DFT results

Crystal  Symmetry  System  Method  Result  expt.
Cu2 Lu2 Sn1  P4/mbm, no. 127  (301) slab  r²SCAN  surface energy 1.33 J/m²  -
titanium(IV) oxide (TiO2)  P3_221, no. 154  -  r²SCAN  volume 18.0 Å³ per atom  TiO2 (P42/mnm): volume = 10.41 Å³/atom (diffraction)
3R-molybdenum(IV) selenide  -  palladium at an interstitial site (Pd_i)  the study of a defect (r2SCAN+rVV10, against HSE06's band edges)  defect's formation energy in mid-gap, under the growth that favours it 1.46 eV; interstitial's formation energy in mid-gap, from its element 1.43 eV  -
B8 F32 Ga7 Lu1  I-42m, no. 121  -  HSE06  calculated band gap 1.53 eV  -
La4 O9 Ra3  Cc, no. 9  -  DD-RSH-CAM with spin-orbit coupling  calculated band gap 6.05 eV  -
La2CoO4  P42/ncm  (100) surface  r²SCAN  surface energy 1.04 J/m²  -
Au1 Mn7 N2  P4/mmm, no. 123  -  r²SCAN  largest atomic moment 4.22 μB; magnetisation 1.54 T; size of the spin polarisation at Fermi level 19 %; lead of parallel spins over the best other order -129 meV per magnetic atom  -
O4 Sr2 Ta1  I4/mmm, no. 139  -  r2SCAN+rVV10  bulk modulus 150 GPa  -
Hg1 Rh2 S4  Fd-3m, no. 227  -  r²SCAN  volume 19.0 Å³ per atom  -
Rh3 Si1 Sn2  P1, no. 1  -  r²SCAN  net moment 0.00 μB per atom  -
dilead trioxide (Pb2O3)  P2_1/c, no. 14  (100) slab  the study of adsorption in HSE06 (starting from r2SCAN+rVV10's structures)  adsorption energy of H by HSE06 -1.08 eV  -
B5 O12 Yb3  Pmna, no. 53  -  r²SCAN  bulk modulus 204 GPa  -